Simulation summary

[MACE-MPA-0 (machine-learned potential)] InGaAlSb3 (Imm2): formation energy from the elements = -0.14 eV/atom
[PBE+U] MnCoO3 (No. 148): lattice parameter a = 5.002 angstrom, unit-cell parameter c = 13.86 angstrom; vs observed: a = 4.933, c = 13.71 Å (ilmenite, 298 K)
[rev-vdW-DF2] nickel selenide (No. 216): V/N = 18.7 Å³ per atom; vs observed: NiSe (P63/mmc): volume = 15.51 Å³/atom (diffraction)
[PET-MAD-S 1.6 (machine-learned potential)] Zn2CdTe3 (No. 156), uniaxial strain ε = -1% along [1-100]: V/N = 30.5 Å³ per atom
[DFT-PBE] WTa (No. 65): V/N = 17.0 Å³ per atom
[TPSS] CoV2 (Fm-3m): average DOS within approximately ±0.2 eV of the Fermi level = 1.726 states/eV per atom, average Fermi velocity = 2.344 10⁵ m/s
[DFT-PBEsol] Bi2NiRu (No. 164): average DOS within approximately ±0.2 eV of the Fermi level = 0.723 states/eV per atom
[r2SCAN+rVV10] WMoTe4 (P-6m2), at 4.5 GPa: V/N = 23.6 Å³ per atom
[DFT-r2SCAN] GeInSbSe4 (No. 119), at the lattice parameters of GeBiSbSe4 (remark: doubtful): average DOS within approximately ±0.2 eV of the Fermi level = 0.176 states/eV per atom
[HSE03] KGaF4 (I-4m2): calculated minimum direct band gap = 7.202 eV
[r2SCAN+rVV10] Pb3SSeTe (No. 156): calculated E_gap = 0.72 eV
[DFT (LDA)] ZnEuSiSe4 (No. 40), biaxially strained by -1% in the (010) plane: net spin moment = 1.00 Bohr magnetons per atom
[MACE-MPA-0 (machine-learned potential)] Ni3Sn-type InTi3: formation energy from the elements = -0.14 eV/atom
[PET-OMat-S (machine-learned potential)] niobium iron antimonide half-Heusler: G_VRH = 88.30 GPa, Hill-averaged Young's modulus = 220.1 GPa, C11 = 310.0 GPa, C12 = 62.04 GPa, C44 = 70.16 GPa, Poisson's ratio (Voigt–Reuss–Hill average) = 0.246
[DFT-PBE] ZnCd3Te2Se2 (No. 35), biaxially strained by +1% in the (010) plane: maximum first-shell bond length around selenium = 2.742 angstrom, ε_zz (z normal to the (010) plane) = -0.812 %
[DFT-PBE] Zn2CoRhLa2 (No. 62): V/N = 20.2 Å³ per atom